Calculated properties

Within optB88-vdW, rutile manganous fluoride is found to have an effective isotropic shear modulus μ of 26.7 GPa, an isotropic modulus of elasticity E of 73.0 GPa, a ν (polycrystalline) of 0.367, a single-crystal elastic constant C11 of 103 GPa, a single-crystal elastic constant C12 of 85.0 GPa and a single-crystal elastic constant C13 of 74.9 GPa. Measurements on it find a shear modulus of 29.99 GPa (rutile, 293 K, Hill average of single-crystal constants, pulse ultrasonic), a Poisson's ratio of 0.346 (rutile, 298 K, Hill average from single-crystal elastic constants, ultrasonic pulse), a C11 of 102.4 GPa (rutile, single crystal, 300 K, ultrasonic velocity), a C12 of 79.5 GPa (rutile, single crystal, 300 K, ultrasonic velocity) and a C13 of 70.9 GPa (295 K, average of earlier room-temperature measurements). Yb-211 (CuYb2BaO5) was studied in GGA-PBEsol, where its effective isotropic shear modulus μ equals 64.1 GPa, its isotropic modulus of elasticity E equals 164 GPa, its ν (polycrystalline) equals 0.280, its single-crystal elastic constant C11 equals 224 GPa, its single-crystal elastic constant C12 equals 79.6 GPa and its single-crystal elastic constant C13 equals 84.9 GPa.